First-principles data

Ag2TeBr6 (space group No. 148) was studied in TM (remark: doubtful), where its orientationally averaged effective hole mass (harmonic average) equals 1.201 m0.
Within DFT (PBEsol), K2LiScI3Br3 (space group No. 8) is found to have a highest zone-center phonon frequency of the computed cell of 255.3 cm^-1 and an enthalpy of mixing ΔH_mix from the I4/m end members K2LiScBr6 and K2LiScI6 of 1.311 meV/atom.
Ba2CaSb2 (space group P-3m1) was studied in PET-MAD-S 1.6 (machine-learned potential), where its V/N equals 41 A^3/atom.
Within hybrid DFT (HSE06), BaCu2Si (space group No. 59) is found to have a bulk elastic modulus of 56 GPa.
Within DFT (PBEsol), In2Ga5N4As3 (space group No. 8) is found to have a V/N of 17 A^3/atom.
Within DFT (PBEsol), CsNaMoCl6 (space group No. 149) is found to have a V/N of 33 A^3/atom.
CoPdAgIn (space group No. 47) was studied in AM05+SOC, where its mean density of states in a window of roughly ±0.2 eV centred on E_F equals 1.073 states/eV per atom, its maximum local spin moment equals 1.378 μ_B and its maximum absolute local orbital moment equals 0.144 μ_B.
Within DFT (r2SCAN), K3Ag3Bi2 (space group No. 166) is found to have a formation energy per atom of -0.3 eV per atom.
Zr6CO5 (space group No. 123) was studied in r2SCAN+rVV10, where its formation energy per atom equals -2.4 eV per atom.
SnGe3 (space group No. 160) (+1% equibiaxial strain in (0001), other strain components zero) was studied in PBEsol+D3, where its calculated E_g equals 0.0 eV.
Within PET-OMat-S+D3(BJ) (machine-learned potential), niobium diarsenide (space group No. 12) (+1.5% equibiaxial strain in (001), other strain components zero) (remark: without LO-TO splitting) is found to have a highest-frequency Γ mode without LO–TO splitting of 265 cm^-1. Experimentally, unstrained NbAs2 (monoclinic, C2/m) has a highest zone-centre phonon of 300 cm⁻¹ (single crystal, 10 K, polarized Raman scattering).
Within DFT (LDA), Sc2InAl2N5 (space group No. 12) is found to have a calculated E_g of 1.7 eV.
Ge7Si (space group No. 160) was studied in DFT (r2SCAN), where its formation energy per atom equals 0.0 eV per atom.
Within hybrid DFT (HSE06), SrHfP2O8 (space group No. 12) is found to have a calculated E_g of 6.6 eV.
alpha-oxygen (O) (P = 4.5 GPa) was studied in rev-vdW-DF2 (remark: without LO-TO splitting), where its highest-frequency Γ mode without LO–TO splitting equals 1565 cm^-1.
Within DFT (r2SCAN), HfZrMoRh (space group No. 216) is found to have a mean density of states in a window of roughly ±0.2 eV centred on E_F of 0.775 states/eV per atom, a Fermi-surface average of v_F of 4.162 10⁵ m/s, a directionally averaged bare plasma frequency of 5.332 eV and a ρ × λ (directional average) of 10.53 10⁻¹⁶ Ω m².